Compound & Symmetry & Case & experiment & Method & Remark & Result \\
\hline
CeIrAl4Ge2 & P4/mmm & - & - & mBEEF & - & total magnetic moment per atom 0.16 μB per atom \\
AuIrMg₄Rh₂ & R-3m, No. 166 & - & - & r2SCAN meta-GGA & - & electronic density of states near the Fermi level (within about 0.2 eV) 0.362 states/eV per atom \\
Hf2VPb & P4/mmm & - & - & HSE06 hybrid DFT & - & electronic density of states near the Fermi level (within about 0.2 eV) 0.449 states/eV per atom; avg. Fermi velocity vF 5.571 10⁵ m/s \\
GeNb₂ & I4/mcm, No. 140 & - & GeNb2 (phase not stated): band gap = 0 eV (a metal, no gap) & DFT (PBEsol) & - & calculated band gap Eg 0.00 eV \\
Al₂CuIr₂MnZr₂ & Fmm2, No. 42 & biaxial ε∥ = +1.5%, (100) plane & - & DFT (PBEsol) & - & calculated band gap Eg 0.00 eV \\
Ag₂MgSe₄Sn & I-42m, No. 121 & - & - & SCAN & doubtful: it includes the strain energy of another functional's geometry & enthalpy of formation -0.53 eV/atom \\
NiGe2 & C2/m & - & - & DFT (PBEsol) & - & mean distance d_avg of the 11 nearest atoms from the Ni site 2.714 Å \\
Hf₂Mn₂Si₄VZr & Cm, No. 8 & [010] axis strained uniaxially by +2.4% & - & HSE06 hybrid DFT & - & electronic density of states near the Fermi level (within about 0.2 eV) 0.374 states/eV per atom; strain energy per atom 5.696 meV/atom; tension-positive uniaxial stress 4.782 GPa \\
AsS₂Sb₂ & C2/m, No. 12 & biaxial ε∥ = +3%, (100) plane & - & DFT-LDA & - & calculated band gap Eg 0.38 eV \\
AgInTe₂ (silver indium ditelluride) & Pmn2₁, No. 31 & - & AgInTe2 (I-42d): volume = 33.02 Å³/atom (diffraction) & DFT (PBEsol) & - & volume 33.2 Å3/atom \\
C₁₄H₈Fe₂N₆O₄S₄ & P-1, No. 2 & pressure: 6 GPa & - & SCAN & - & total magnetic moment per atom 0.05 μB per atom \\
FeHg₅Zr₆ & Immm, No. 71 & - & - & PET-OMat-S (machine-learned potential) & - & volume 21.1 Å3/atom \\
Se₆Ti₂Zr & C2/m, No. 12 & biaxial ε∥ = +1%, (001) plane & - & rev-vdW-DF2 & - & volume 23.9 Å3/atom \\
C₄₆H₅₄Si₂ & P-1, No. 2 & pressure: 2 GPa & - & vdW-DF-C09 & - & calculated band gap Eg 0.92 eV \\
ScTlS2O8 & P-3m1 & - & - & MACE-MPA-0 (machine-learned potential) & - & enthalpy of formation -2.03 eV/atom \\
CaO₆PbSe & P312, No. 149 & - & - & r2SCAN meta-GGA & - & crystal density 5.875 g/cm³; average nearest-neighbor distance ⟨dNN⟩ 1.921 Å; a 5.272 Å; unit-cell parameter c 4.959 Å; mean distance d_avg of the 6 nearest atoms from the Pb site 2.163 Å \\
AsS₂Sb₃Se & Cm, No. 8 & - & - & optB88-vdW & - & volume 29.7 Å3/atom \\
CdGaPTe & R3m, No. 160 & - & - & MS-PBEl & - & enthalpy of formation -0.24 eV/atom \\
Hf₅Se₃Zr & R3, No. 146 & - & - & DFT (PBEsol) & - & c33 227.2 GPa; c44 90.20 GPa; Poisson's ratio from the Hill-averaged bulk and shear moduli 0.320; speed of sound (longitudinal, polycrystalline) 4.172 km s⁻¹; vt (polycrystal) 2.147 km s⁻¹; Debye temperature ΘD from the average sound velocity 261.5 K \\
Ag₂LaPb₂ & I4/mmm, No. 139 & - & - & PET-MAD-S 1.6 (machine-learned potential) & - & enthalpy of formation -0.28 eV/atom \\
AgSc2CSn & P4/mmm & on the lattice of MgSc2CSn & - & MACE-MPA-0 (machine-learned potential) & - & arithmetic mean of the Voigt and Reuss shear moduli 66.08 GPa; Young's modulus (Voigt–Reuss–Hill average) 163.2 GPa; c11 193.8 GPa; c12 59.05 GPa; c13 53.61 GPa; c33 202.1 GPa \\
Cs₂MnF₆ (caesium hexafluoromanganate(IV)) & P-3m1, No. 164 & biaxial ε∥ = +1%, (0001) plane & - & DFT-LDA & - & volume 16.2 Å3/atom \\
Ba3CaGe2O8 & P-3m1 & - & - & HSE06 hybrid DFT & - & volume 16.2 Å3/atom \\
ordered CaPd₂As₁.₅Sb₀.₅ & P-4m2, No. 115 & in the unit cell of Ba₂Pd₄As₃Sb & - & r2SCAN+SOC & - & electronic density of states near the Fermi level (within about 0.2 eV) 0.490 states/eV per atom \\